triclinic YBi₅Sc₂O₁₂ (P1, #1) by DFT (PBEsol) → optical transition energy (median) 5.767 eV, mixing energy relative to Y₃ScO₆ and Bi₃ScO₆ in the R3̄ structure 6.547 meV/atom
MgCd2S3 (P3m1), Al substituting for Cd (site 4 of 4), 1 in 12 by MS2 (remark: doubtful: it includes the strain energy of another functional's geometry) → energy of substitution -0.20 eV
tetragonal Pt₂AgGa (P4/mmm, #123) by hybrid DFT (HSE06) → DOS within ~0.4 eV of EF 0.206 states/eV per atom
monoclinic Ba₂TiOF₆ (Cc, #9), Cl atom occupying a F lattice site (site 2 of 6), 1 in every 24 substituted by DFT (PBEsol) → energy of substitution 2.63 eV
LiNbO3-type zinc tin trioxide (R3c, #161), Na atom occupying a Sn lattice site, 1 in every 8 substituted by DFT (r2SCAN) → lattice parameter a 5.266 Å, cell length c 14.10 Å, doped-site bond distance d_avg, averaged over the 6 nearest neighbours 2.264 Å, change in cell volume per atom 0.401 %
hexagonal SrCuP (P6̄m2, #187), (112̄0) facet, 6.1 Å thick layer by HISS+SOC (remark: doubtful: this k-mesh is coarse for a metal) → ionization potential (IP) 3.91 eV
PtAg, (10-11) film, t_film ≈ 9 Å, surface ∥ parent {20-21}_hex, Au replacing the outermost Ag by DFT-LDA → work function φ 5.28 eV
tetragonal Co₃PdNi₂ (P4/mmm, #123), (1 1 0) facet, 5.3 Å thick layer by HISS → calculated E_gap 0.00 eV
tetragonal ScVFe₂ (P4/mmm, #123) by r2SCAN+rVV10 → DOS within ~0.2 eV of EF 0.465 states/eV per atom
hexagonal lanthanum orthophosphate (LaPO₄) (P6₂22, #180), Ge atom occupying a P lattice site, 1 in every 6 substituted by hybrid DFT (HSE06) → total magnetization of the cell 1 μB, highest spin magnetic moment among all atomic sites 0.196 μB
Hf2TaS2Se4 (P3m1), neutral Se-on-S antisite (next to 3 Ta), 36-atom cell by r2SCAN+D3(BJ) → average nearest-neighbor outward relaxation at the defect site 0.064 Å, maximum atomic displacement in the host lattice 0.067 Å
trigonal InSnCrF₆ (P3, #143) by vdW-DF → electron effective mass m* 1.54 mₑ
cubic TiRh₃ (Pm3̄m, #221), Ca atom occupying a Rh lattice site, 1 in every 24 substituted by DFT (r2SCAN) → energy of substitution 2.25 eV
GaAlNP (Cm), neutral P vacancy (site 3 of 3), 36-atom cell by DFT (r2SCAN) → average nearest-neighbor outward relaxation at the defect site -0.138 Å, maximum atomic displacement in the host lattice 0.335 Å
cubic Cu₃SbSe₄ (P4̄3m, #215), P atom occupying a Se lattice site, 1 in every 16 substituted by r2SCAN+SOC → DOS within ~0.4 eV of EF 0.421 states/eV per atom
orthorhombic Ga₂AlN₃ (C222₁, #20) by hybrid DFT (HSE06) → calculated direct gap Eg,dir 3.810 eV [measured: Ga2AlN3 (alloy, P63mc): band gap 4.09 eV (film, photoluminescence peak)]
tetragonal Ca₄Zn₃In (I4/mmm, #139) by r2SCAN+D3(BJ)-ATM → DOS within ~0.2 eV of EF 0.545 states/eV per atom
orthorhombic Ru₂Cl₅I (Amm2, #38), Sn atom occupying a Ru lattice site, 1 in every 8 substituted by rVV10 → energy of substitution -0.62 eV
orthorhombic PtAl₃ (Cmcm, #63), neutral Al vacancy (12-fold site), cell size N_atoms = 32 by DFT (PBEsol) → DOS within ~0.4 eV of EF 0.312 states/eV per atom
La2Ni4AlP3 (P-4m2) by hybrid DFT (HSE06) → DOS within ~0.4 eV of EF 0.368 states/eV per atom
trigonal AlGeO₃ (P3̄1m, #162), (101̄0) facet, 8.4 Å thick layer by hybrid DFT (HSE06) → ionization potential (IP) 7.51 eV
Pt2AuAg8 (C2/m), (001) surface, 18.3 Å film by rMS-RPBEl (remark: doubtful: it includes the strain energy of another functional's geometry) → surface formation energy 1.33 J/m²
monoclinic GaAl₆NP₆ (Cm, #8), Cd atom occupying an Al lattice site (site 2 of 6), 1 in every 18 substituted by DFT (PBEsol) (remark: doubtful) → energy of substitution 1.94 eV
Zr₃AlC₂ MAX phase (P6₃/mmc, #194), Pd atom occupying an Al lattice site, 1 in every 6 substituted by HSE12 → DOS within ~0.4 eV of EF 0.235 states/eV per atom